Simulation summary

With LDA, we obtain for InSbS3 (Cmc21) (+2.4% uniaxial strain along [010]) a calculated band gap of 0.6 eV.
With DD-RSH-CAM+SOC, we obtain for IrSbP (P21/c) (+3% biaxial strain in the (001) plane, other dimensions held) a calculated band gap of 0.9 eV.
With DD-RSH-CAM, we obtain for Al6P5As (Pmm2) a calculated smallest direct gap of 2.265 eV.
With SG4, we obtain for K2HgSnSe4 (I-42m) (-1.5% biaxial strain in the (001) plane) a volume of 27 Å³/atom. In the lab, unstrained K2HgSnSe4 (I-42m) shows a volume of 28.27 Å³/atom (diffraction).
Calculations on YMgAl4 (F-43m) with MACE-MPA-0 (machine-learned potential) yield a bulk modulus of 72 GPa.
Calculations on tiemannite (mercuric selenide) (-3% biaxial strain in the (111) plane, other dimensions held) with PBEsol yield an energy relative to the unstrained cell of 20.58 meV/atom and a mean in-plane stress, positive in tension of -3.979 GPa.
Calculations on ordered Mo0.75W0.25O3 (Cm) (+1.2% biaxial strain in the (001) plane) with r2SCAN yield an energy relative to the unstrained cell of 1.577 meV/atom and a mean in-plane stress, positive in tension of 1.335 GPa.
With SOGGA11, we obtain for sodium auride (Cmcm) a density of states within about 0.2 eV of the Fermi level of 0.282 states/eV per atom and a mean Fermi velocity of 9.918 10⁵ m/s.
With PBEsol, we obtain for B11 TiAu (P4/nmm) an elastic constant C13 of 133.2 GPa, an elastic constant C33 of 229.2 GPa, an elastic constant C44 of 100.4 GPa, a Poisson's ratio (Hill average) of 0.309, a longitudinal speed of sound in a polycrystal of 4.555 km/s and a transverse speed of sound in a polycrystal of 2.397 km/s.
Calculations on TaNb2VC4 (P3m1) with r²SCAN+rVV10 yield a formation energy of -0.2 eV/atom.
With DD-RSH-CAM, we obtain for Lu2Pb2O7 (Fd-3m) (on the lattice of Lu2Sn2O7) a calculated band gap of 3.6 eV.
With EV93, we obtain for Ga2MoWO8F2 (P-4m2) a hole mass (harmonic mean over directions) of 2.578 m_e.